Simulation summary

Calculations on MgO6Zn5 in Cm (uniaxially strained by +2.4% along [001]) with MACE-MPA-0 (machine-learned potential) yield a volume of 12.4 Å³/atom.
Calculations on Si2GeN4 in P21/m (-2% uniaxial strain along [010]) with DFT-PBEsol yield a volume of 10.9 Å³/atom.
With WC, we obtain for LuNaO6Ti2 in Amm2 (at 2.5 GPa) a volume of 11.2 Å³/atom.
With revTPSS, we obtain for CGe3Ru4 in R3 (uniaxially strained by +0.5% along [0001]) a volume of 13.3 Å³/atom.
With optB88-vdW, we obtain for bcc Na a volume of 35.6 Å³/atom. When it is measured, the volume is 37.98 Å³/atom (78 K, diffraction).
With rVV10, we obtain for CSeSn2Te5 in P3m1 a volume of 29.4 Å³/atom.
Calculations on CO2 in Fd-3m with SevenNet-l3i5 (machine-learned potential) yield a volume of 11.1 Å³/atom. As measured, CO2 (Pa-3) has a volume of 14.82 Å³/atom (150 K, diffraction).
With SevenNet-l3i5 (machine-learned potential), we obtain for Fe6PtGe in P4/mmm (-2.4% uniaxial strain along [001]) (remark: doubtful: it relaxed to a cell whose proportions differ from the given one's by over 8%) a volume of 12.8 Å³/atom.
With Tersoff (force field), we obtain for 3C-CSi (+3% (111) biaxial strain) a volume of 10.3 Å³/atom. In the lab, unstrained CSi (F-43m) shows a volume of 10.35 Å³/atom (diffraction).
With DFT-PBEsol, we obtain for GeO6Si2 in C2 (uniaxially strained by +1.2% along [001]) a volume of 13.1 Å³/atom.
With RPBE, we obtain for CsCl-type PtSc a volume of 18.4 Å³/atom. When it is measured, the volume is 17.48 Å³/atom (diffraction).
Calculations on MnSiN2 in Pna21 (-0.5% biaxial strain in the (010) plane) with PET-OMat-S (machine-learned potential) yield a volume of 11.1 Å³/atom. As measured, unstrained MnSiN2 (Pna21) has a volume of 10.83 Å³/atom (diffraction).
Calculations on Al3As5In3P in Cm with PET-MAD-S 1.6 (machine-learned potential) yield a volume of 25.1 Å³/atom.
Calculations on Mo2N5Ti3 in Immm with DFT-PBE yield a volume of 9.8 Å³/atom.
Calculations on wurtzite SeZn with DFT-PBEsol yield a volume of 22.4 Å³/atom. Experimentally, it has a volume of 22.39 Å³/atom (diffraction).
With SevenNet-0 (machine-learned potential), we obtain for Cl6VZr in Fm-3m (remark: not the ground state) a volume of 31.6 Å³/atom.